ordered W0.75Mo0.25Se2 in P-6m2, no. 187, lattice parameters set to W3MoS8 values by rVV10 -> orientationally averaged effective hole mass (harmonic average) 0.886 m_e, VRH shear modulus G 66.30 GPa, E_Hill 166.1 GPa, C11 259.0 GPa, C12 65.54 GPa
LuMgAlC2 in P-4m2, no. 115, lattice parameters set to LuCdAlC2 values by DFT (PBE) -> orientationally averaged effective hole mass (harmonic average) 0.755 m_e
ordered PbHf0.5Zr0.5O3 in R3m, no. 160, ε = +1% along [11-20], all other strain components zero by DFT (PBEsol) (remark: doubtful) -> orientationally averaged effective hole mass (harmonic average) 0.844 m_e
TiSiN2O in P21, no. 4 by LDA+U (remark: doubtful) -> orientationally averaged effective hole mass (harmonic average) 3.066 m_e
ordered W0.5Mo0.5S1.5Se0.5 in P3m1, no. 156, -3% [1-100] uniaxial strain by PBE+D3(BJ) -> orientationally averaged effective hole mass (harmonic average) 0.901 m_e, strain energy per atom 11.82 meV atom⁻¹, uniaxial tensile stress (negative in compression) -7.065 GPa
Bi2FeAlO6 in R3, no. 146 by vdW-DF-cx (remark: not the ground state; doubtful) -> orientationally averaged effective hole mass (harmonic average) 3.817 m_e
ordered ScAl1.5In1.5O6 in R3, no. 146 by LAK -> orientationally averaged effective hole mass (harmonic average) 3.640 m_e
In5AlP6 in P3m1 by DFT (PBE) -> orientationally averaged effective hole mass (harmonic average) 0.151 m_e, VRH shear modulus G 33.35 GPa, E_Hill 85.03 GPa, C11 113.9 GPa, C12 40.79 GPa
WMoSe2Te2 in P-6m2, +1.5% biaxial strain in the (0001) plane by r2SCAN+D3(BJ) (remark: doubtful: the gap is so narrow that the bands may be inverted) -> orientationally averaged effective hole mass (harmonic average) 0.584 m_e
ordered Sn1.5Ge0.5SiN4 in Pm, no. 6, at 2 gigapascals by r2SCAN meta-GGA (remark: doubtful) -> orientationally averaged effective hole mass (harmonic average) 1.602 m_e
H12CuPbN2O6 in P-1, no. 2 by r2SCAN meta-GGA (remark: doubtful) -> orientationally averaged effective hole mass (harmonic average) 3.283 m_e
ordered Ba0.5Sr0.5Hf0.5Ti0.5O3 in P4/nmm, no. 129 by DFT-LDA (remark: doubtful) -> orientationally averaged effective hole mass (harmonic average) 1.215 m_e
wurtzite GaP by LAK -> orientationally averaged effective hole mass (harmonic average) 0.300 m_e, VRH shear modulus G 68.55 GPa, E_Hill 166.4 GPa, C11 193.3 GPa, C12 55.40 GPa [experiment: GaP (F-43m): hole mass = 0.67 m_e (300 K), shear modulus = 55.3 GPa (isotropic average of measured elastic constants), Young's modulus = 142 GPa]
WMoO6 in P21/m, +3% biaxial strain in the (001) plane by WC -> orientationally averaged effective hole mass (harmonic average) 1.835 m_e
Mg3ZnO4 in Cmmm, -2.4% uniaxial strain along [010], other dimensions held by LAK (remark: doubtful) -> orientationally averaged effective hole mass (harmonic average) 1.374 m_e
Na3Li3CdBr8 in C2/m, no. 12, (100) biaxial strain, ε = -1.5% by DFT (PBEsol) (remark: doubtful) -> orientationally averaged effective hole mass (harmonic average) 1.506 m_e
ilmenite-type MgSnO3 in R-3, no. 148 by DFT (PBEsol) -> orientationally averaged effective hole mass (harmonic average) 1.813 m_e
ordered LuGa0.5Al0.5O3 in R3, no. 146 by DFT (PBE) -> orientationally averaged effective hole mass (harmonic average) 2.586 m_e
SnSi5C6 in P3m1, -3.6% biaxial strain in the (10-10) plane by PW91 -> orientationally averaged effective hole mass (harmonic average) 0.627 m_e
double perovskite Cs2NaYF6 by vdW-DF-cx (remark: doubtful) -> orientationally averaged effective hole mass (harmonic average) 6.512 m_e
ordered Mg2Ge0.5Si0.5O4 in P3m1, no. 156, -0.8% [0001] uniaxial strain by r2SCAN meta-GGA -> orientationally averaged effective hole mass (harmonic average) 3.697 m_e, strain energy per atom 0.765 meV atom⁻¹, uniaxial tensile stress (negative in compression) -2.595 GPa
Sc2BiFeO6 in R3, no. 146 by DFT (PBEsol) (remark: doubtful) -> orientationally averaged effective hole mass (harmonic average) 2.393 m_e
orthorhombic MgSiN2, +2% [100] uniaxial strain by DFT (PBE) -> orientationally averaged effective hole mass (harmonic average) 1.436 m_e, strain energy per atom 3.210 meV atom⁻¹, uniaxial tensile stress (negative in compression) 4.888 GPa
InGa2P3 in I-4m2, no. 119, -2.4% [100] uniaxial strain by r2SCAN meta-GGA -> orientationally averaged effective hole mass (harmonic average) 0.225 m_e, strain energy per atom 5.177 meV atom⁻¹, uniaxial tensile stress (negative in compression) -3.179 GPa